B6N5Sb (Cm, monoclinic); DFT-PBEsol; volume 8.0 Å³ per atom
CoCd (P-6m2, hexagonal); MACE-MPA-0 (machine-learned potential); volume 15.8 Å³ per atom
CsKCa2P2 (Pmmm, orthorhombic); DFT (LDA); volume 33.6 Å³ per atom
GeSb (Fm-3m, cubic), biaxial ε∥ = +3%, (001) plane; DFT-PBE; volume 26.0 Å³ per atom
ordered Cd0.25Zn0.75Te (Cm, monoclinic); RPBE; volume 32.2 Å³ per atom
CuPt-type In0.5Al0.5P; PET-MAD-S 1.6 (machine-learned potential); volume 23.0 Å³ per atom
wurtzite AlAs; GFN1-xTB (tight binding); volume 21.7 Å³ per atom [observed: AlAs (F-43m): volume 22.67 Å³/atom (diffraction)]
V3Mn3Sn2 (Pm), at 5 GPa; DFT-PBEsol; volume 13.6 Å³ per atom
SnSiO3 (R-3); MACE-MPA-0 (machine-learned potential); volume 14.4 Å³ per atom
In2GaN3 (Cm); TPSS; volume 14.4 Å³ per atom
YbSi (Cmcm), +2% biaxial strain in the (100) plane; PET-OMat-S (machine-learned potential); volume 21.1 Å³ per atom
Pd5GaAs (P4/mmm, tetragonal); SevenNet-l3i5 (machine-learned potential); volume 15.9 Å³ per atom
Li4CoCuIn2 (R3m, rhombohedral), biaxial ε∥ = +0.75%, (11-20) plane; DFT-PBEsol; volume 14.8 Å³ per atom
ordered WS1.5Se0.5 (P3m1, trigonal), biaxial ε∥ = +1.2%, (0001) plane; PBE+D3(BJ); volume 18.4 Å³ per atom
monoclinic BaBiO3 (C2/m); SevenNet-l3i5 (machine-learned potential); volume 17.2 Å³ per atom [observed: volume 16.35 Å³/atom (diffraction)]
Hf3NbO8 (Pmm2, orthorhombic); DFT-PBE; volume 11.1 Å³ per atom
CaGaN (P4/nmm, tetragonal), biaxial ε∥ = +1.6%, (001) plane; PET-OMAD-S (machine-learned potential); volume 15.9 Å³ per atom [observed: unstrained CaGaN (P4/nmm): volume 16.05 Å³/atom (diffraction)]
B1 LiCl, biaxial ε∥ = -1%, (001) plane; CHGNet 0.3.0 (machine-learned potential); volume 17.0 Å³ per atom [observed: unstrained LiCl (Fm-3m): volume 17.00 Å³/atom (diffraction)]
Pb2NbSnO6 (Pmm2, orthorhombic); DFT-PBEsol; volume 13.8 Å³ per atom
AsTe (F-43m, cubic); r2SCAN+D3(BJ); volume 35.0 Å³ per atom
NbWMo (P3m1, trigonal), pressurized to 6 GPa; DFT-PBE; volume 16.1 Å³ per atom
Au3Cl2Br (Immm, orthorhombic); PET-OMat-S (machine-learned potential); volume 27.8 Å³ per atom
cubic Si3N4, pressurized to 15 GPa; DFT-PBEsol; volume 7.9 Å³ per atom [observed: Si3N4 (P63/m) at ambient pressure: volume 10.39 Å³/atom (200 K, diffraction)]
WTi3Si4 (Pm, monoclinic), pressurized to 2.5 GPa; MACE-MPA-0 (machine-learned potential); volume 14.2 Å³ per atom
MgZnSe2 (P-4m2); SevenNet-0 (machine-learned potential); volume 25.3 Å³ per atom
fluorite-type CoSi2, biaxial ε∥ = -1.5%, (001) plane; DFT (LDA); volume 12.2 Å³ per atom [observed: unstrained CoSi2 (Fm-3m): volume 12.87 Å³/atom (diffraction)]
α-cristobalite SiO2, uniaxial strain ε = +2% along [001]; DFT-PBEsol (remark: doubtful); volume 15.3 Å³ per atom [observed: unstrained SiO2 (P41212): volume 14.36 Å³/atom (301 K, diffraction)]
Cs3KRb2Cl3Br3 (Cmm2, orthorhombic); PET-OMat-S (machine-learned potential); volume 36.5 Å³ per atom
InPb (R-3m, rhombohedral); SCAN; volume 28.8 Å³ per atom
KNaBiNbO6 (Pmmm, orthorhombic); DFT-PBEsol; volume 13.8 Å³ per atom
CsKTeCl6 (F-43m, cubic), uniaxial strain ε = +1% along [110]; PET-MAD-S 1.6 (machine-learned potential); volume 31.1 Å³ per atom
NaLaTi2O6 (I-42m, tetragonal); DFT-PBE; volume 11.8 Å³ per atom